Computed values

rev-vdW-DF2 run on TiTe2 in P63/mmc, hexagonal finished: bulk elastic modulus = 33 GPa; vs observed: TiTe2 (1T, CdI2-type trigonal, P-3m1): bulk modulus 28.6 GPa (powder, high-pressure synchrotron XRD)
PBEsol run on CaF2-type CoSi2 finished: bulk elastic modulus = 195 GPa; vs observed: CoSi2 (Fm-3m): bulk modulus 158 GPa (298 K, 660 Å film on Si(100), from fitted C11 and C12, Brillouin scattering)
MACE-MPA-0 (machine-learned potential) run on LiAgO in P4/mmm finished: bulk elastic modulus = 78 GPa
PBEsol run on YAgSTe in Pmm2, orthorhombic finished: bulk elastic modulus = 50 GPa
PBE run on MoSb in Pm-3m, cubic finished: bulk elastic modulus = 161 GPa
PET-OMAD-S (machine-learned potential) run on Li3Pb in Fm-3m, cubic, on the lattice of Li3Ge finished: bulk elastic modulus = 56 GPa
SevenNet-0 (machine-learned potential) run on ScNbO4 in Cmmm, orthorhombic finished: bulk elastic modulus = 178 GPa
revTPSS run on Au in Fm-3m finished: bulk elastic modulus = 178 GPa; vs observed: bulk modulus 165 GPa
PBE run on PtPd in P4/mmm, tetragonal, on the lattice of PtAu finished: bulk elastic modulus = 129 GPa
PBEsol run on wurtzite HgTe in P63mc, started as wurtzite finished: bulk elastic modulus = 42 GPa; vs observed: HgTe (zincblende, F-43m): bulk modulus 44 GPa
PBEsol run on Cu in Fm-3m, cubic finished: bulk elastic modulus = 166 GPa; vs observed: bulk modulus 137 GPa (300 K)
PBEsol run on In5GaP6 in P31m finished: bulk elastic modulus = 69 GPa
PBE run on Al3P2As in P3m1, trigonal finished: bulk elastic modulus = 77 GPa
MACE-MPA-0 (machine-learned potential) run on KMgHBr2 in Pmmm, orthorhombic finished: bulk elastic modulus = 27 GPa
SevenNet-l3i5 (machine-learned potential) run on Hg4TeSeS2 in Cm, monoclinic finished: bulk elastic modulus = 40 GPa
PET-MAD-S 1.6 (machine-learned potential) run on CsCl-type RuAl, on the lattice of RuGa finished: bulk elastic modulus = 185 GPa; vs observed: unstrained RuAl (Pm-3m): bulk modulus 208 GPa (polycrystal, experimental column of Table 8)
MACE-MPA-0 (machine-learned potential) run on BaCaSn2O6 in Fm-3m, cubic finished: bulk elastic modulus = 143 GPa
PBEsol run on 4H-Si in P63/mmc, hexagonal finished: bulk elastic modulus = 94 GPa; vs observed: Si (Fd-3m): bulk modulus 99.2 GPa
PBE run on AlCu in P4/mmm, tetragonal finished: bulk elastic modulus = 109 GPa
MACE-MPA-0 (machine-learned potential) run on PbAl2SnO6 in P4/mmm, tetragonal finished: bulk elastic modulus = 167 GPa
MACE-MPA-0 (machine-learned potential) run on Pt6GeSi2 in P31m, trigonal finished: bulk elastic modulus = 180 GPa
PBEsol run on rock-salt InSe finished: bulk elastic modulus = 59 GPa; vs observed: bulk modulus 51.2 GPa (rock-salt, high-pressure phase, extrapolated to zero pressure, powder XRD)
PET-MAD-S 1.6 (machine-learned potential) run on Zr3PtS8 in R-3m, rhombohedral finished: bulk elastic modulus = 42 GPa
SevenNet-l3i5 (machine-learned potential) run on W7CrN8 in P3m1 finished: bulk elastic modulus = 214 GPa
MACE-MPA-0 (machine-learned potential) run on BaSrRu2O6 in Fm-3m, cubic finished: bulk elastic modulus = 165 GPa
PET-MAD-S 1.6 (machine-learned potential) run on ordered AlAs0.75Sb0.25 in Pmm2, orthorhombic finished: bulk elastic modulus = 62 GPa
PET-OMat-S (machine-learned potential) run on MnCdC2O6 in R-3, rhombohedral finished: bulk elastic modulus = 92 GPa
EAM (force field) run on FeCoPtNi in Pmmm, orthorhombic finished: bulk elastic modulus = 185 GPa
PET-MAD-S 1.6 (machine-learned potential) run on AuIn5S8 in F-43m, cubic finished: bulk elastic modulus = 73 GPa
PET-OMAD-S (machine-learned potential) run on Pd3Li in Pm-3m, cubic finished: bulk elastic modulus = 145 GPa
MACE-MPA-0 (machine-learned potential) run on half-Heusler TiNiSi finished: bulk elastic modulus = 142 GPa
PBE run on InBNAs in P3m1, trigonal finished: bulk elastic modulus = 109 GPa